Q: What does r²SCAN give for LuSiO₂N (C2/c)?
A: The volume is 12.5 Å³ per atom.

Q: What does r²SCAN give for Ru₂Tm₃Ge₃ (Cmcm)?
A: The volume is 19.2 Å³ per atom.

Q: What does HSE06 give for LiCuZnAl2S5 (C2221)?
A: The volume is 19.3 Å³ per atom.

Q: What does r²SCAN give for Al₈Re₅ (I4/m)?
A: The volume is 14.8 Å³ per atom.

Q: What does r²SCAN give for RhNi₂Si₆ (Cmmm)?
A: The volume is 13.5 Å³ per atom.

Q: What does r²SCAN+rVV10 give for VSrN₂ (P4/nmm)?
A: The volume is 13.7 Å³ per atom.

Task: estimate the r²SCANh result for CuCa₄AsS₃ (P6₃/mmc).
Answer: volume 22.1 Å³ per atom

Task: estimate the r²SCANh result for Ga₇In₆SbP₁₄ (R3).
Answer: volume 23.1 Å³ per atom

Task: estimate the r²SCAN+rVV10 result for ordered W₀.₈₇₅Mo₀.₁₂₅Se₂ (P-6m2).
Answer: volume 20.7 Å³ per atom

Q: What does r²SCAN+rVV10 give for Bi₂CuNd (P4/nmm)?
A: The volume is 25.4 Å³ per atom.

Task: estimate the r²SCAN result for CuAl2-type dimanganese boride.
Answer: volume 9.2 Å³ per atom
In the lab, Mn2B (I4/mcm) shows a volume of 9.29 Å³/atom (diffraction).

Task: estimate the r²SCAN result for Ta4Mo9Sb2As2 (C2/m) (no spin).
Answer: volume 17.3 Å³ per atom

Task: estimate the r²SCAN result for Pt₂SbTe (P-6m2).
Answer: volume 21.5 Å³ per atom

Task: estimate the r²SCAN result for NdRu2P2 (I4/mmm).
Answer: volume 16.8 Å³ per atom

Q: What does r²SCAN give for Tl₂Hf₂N (P-3m1)?
A: The volume is 19.1 Å³ per atom.

Task: estimate the r²SCAN+rVV10 result for HfZnN₂ (P3m1).
Answer: volume 11.9 Å³ per atom

Task: estimate the r²SCAN result for HfScLi₂N₃ (R3m).
Answer: volume 10.4 Å³ per atom

Task: estimate the r²SCANh result for Al₂Cr₃O₁₂ (aluminium chromate) (R-3).
Answer: volume 13.8 Å³ per atom

Q: What does r²SCAN+rVV10 give for SrRhZn (P4/nmm)?
A: The volume is 21.8 Å³ per atom.

Task: estimate the r²SCAN result for C15 ZrMo2 (Fd-3m).
Answer: volume 18.3 Å³ per atom
Experimentally, ZrMo2 (Fd-3m) has a volume of 18.36 Å³/atom (diffraction).

Q: What does r²SCAN give for Ga₄Ni₃Co (Im-3m)?
A: The volume is 11.9 Å³ per atom.

Q: What does r²SCAN give for MgSmSi (P-62m)?
A: The volume is 22.5 Å³ per atom.

Q: What does r²SCAN give for HfInYS₄ (Cmcm)?
A: The volume is 25.5 Å³ per atom.

Q: What does r²SCAN give for AlGa₂Hf (P-3m1)?
A: The volume is 16.7 Å³ per atom.

Task: estimate the r²SCAN result for Cu₃₁Ca (Pm-3m) (ISPIN = 1).
Answer: volume 11.9 Å³ per atom

Task: estimate the r²SCAN result for SrNb7Mo2NS17 (Cm).
Answer: volume 21.7 Å³ per atom

Q: What does r²SCAN give for Al₃₄GaGdN₃₆ (P3m1)?
A: The volume is 10.6 Å³ per atom.

Task: estimate the HSE06+D3 result for TlCd₃O₅H₄F₃ (P2₁).
Answer: volume 11.2 Å³ per atom

Q: What does r²SCAN give for Na2Nb4O11 (R-3c)?
A: The volume is 12.1 Å³ per atom.
As measured, Na2Nb4O11 (C2/c) has a volume of 12.01 Å³/atom (diffraction).

Task: estimate the PBEsol result for TaHf₄Ge₃ (I4/mcm).
Answer: volume 17.9 Å³ per atom

Task: estimate the r²SCAN result for PdSeBr (P42/mmc).
Answer: volume 24.5 Å³ per atom

Task: estimate the r²SCAN+rVV10 result for Cd₃₅HgTe₂₄Se₁₂ (P-4m2).
Answer: volume 32.2 Å³ per atom